Computed values

A (11-20) slab of Al3P2As [P3m1] (9.8 Å slab) was studied in DFT-LDA, where its ionization energy equals 5.66 eV.
Within GGA-PBEsol, the (11-20) surface of CuPt-ordered InGaP2 [R3m] (8.1 Å film) is found to have an ionization energy of 5.27 eV.
Within PBE+D3(BJ), an ultrathin sheet of 4H-stannic sulfide (number of layers: 3) is found to have an ionization energy of 6.65 eV. In experiments on SnS2 (P-3m1), the ionisation energy is 6.54 eV.
Within optB88-vdW, a sheet of alpha-SnSe [Pnma] (3 layers) is found to have an ionization energy of 4.61 eV. When SnSe (orthorhombic (GeS-type, Pnma)) is measured, the ionisation energy is 4.92 eV ((100) face, XPS secondary cut-off).
Within HSE06@PBE, a (0001) slab of β-trigermanium tetranitride (6.2 Å slab) is found to have an ionization energy of 7.04 eV.
Within GGA-PBE, a (010) slab of GeSiO4 [P21/c] (10.9 Å slab) is found to have an ionization energy of 8.31 eV.
A (11-20) slab of Ga2AlPSb2 [P3m1] (8.4 Å slab) was studied in GGA-PBEsol, where its ionization energy equals 4.87 eV.
Within DFT-LDA, a (11-20) slab of Al2CTe [R3m] (9.0 Å slab) is found to have an ionization energy of 4.45 eV.
Within WC, a (100) slab of t-lanthanum orthovanadate (3.8 Å slab) is found to have an ionization energy of 6.69 eV.
Within HSE06@PBE, a (100) slab of Ga2AlAsSb2 [Imm2] (8.6 Å slab) is found to have an ionization energy of 4.97 eV.
Within r²SCAN, a (100) slab of In2GaP3 [I-4m2] (8.1 Å slab) is found to have an ionization energy of 5.43 eV.
A (11-20) slab of rubidium hexafluoroantimonate (RbSbF6) [R-3] (3.9 Å slab) was studied in r²SCAN, where its ionization energy equals 9.99 eV.
Within rev-vdW-DF2, a sheet of WSeTe [P-3m1] (4 layers) is found to have an ionization energy of 3.80 eV.
A (100) slab of Ga4AlP4As [Imm2] (5.8 Å slab) was studied in GGA-PBEsol, where its ionization energy equals 5.33 eV.
A (11-20) slab of SnSi2Ge3 [P3m1] (4.0 Å layer with hydrogen surface passivation) was studied in r²SCAN, where its ionization energy equals 5.13 eV.
A sheet of WMoSe2Te2 [Pm] (2 layers) was studied in HSE (remark: doubtful), where its ionization energy equals 5.24 eV.
An ultrathin sheet of InGaSe2 [P63mc] (number of layers: 4) was studied in DFT-LDA (remark: doubtful), where its ionization energy equals 5.14 eV.
A (111) slab of vacancy-ordered double perovskite cesium chlorostannate [Fm-3m] (12.4 Å slab) was studied in revTPSS, where its ionization energy equals 6.88 eV.
Within GGA-PBEsol, a (11-20) slab of GaAlAsSb [P3m1] (6.3 Å slab) is found to have an ionization energy of 5.06 eV.
Within HSE, a sheet of Bi2TeSe2 [C2/m] (2 layers) is found to have an ionization energy of 5.54 eV.
Within GGA-PBE, a (010) slab of hafnium titanate (HfTiO4) [Pc] (4.7 Å slab) is found to have an ionization energy of 7.81 eV.
A (11-20) slab of InGaPSb [R3m] (8.5 Å slab) was studied in GGA-PBEsol, where its ionization energy equals 4.88 eV.
An ultrathin sheet of Janus SnSSe [P3m1] (number of layers: 2) was studied in revPBE+D3(BJ) (remark: doubtful), where its ionization energy equals 5.74 eV.
An ultrathin sheet of Ga2TeS was studied in HSE06@PBE (remark: doubtful), where its ionization energy equals 5.71 eV.